| Crystal | Symmetry | System | Theory | V/N [Å³/atom] | lab value |
|---|---|---|---|---|---|
| cubic strontium titanium oxide | - | -1% biaxial strain in the (110) plane | rigid-ion Morse (force field) | 11.9 | unstrained SrTiO3 (Pm-3m): volume 11.85 Å³/atom (diffraction) |
| InGa3Al2N6 | Cm | +1% uniaxial strain along [010] | GGA-PBE | 12.1 | - |
| Hg2STe | P3m1 | at 1.5 GPa | Stillinger-Weber (force field) | 28.2 | - |
| WTi3S3Se5 | Pm | +1.5% biaxial strain in the (001) plane | PBE+D3(BJ) | 20.1 | - |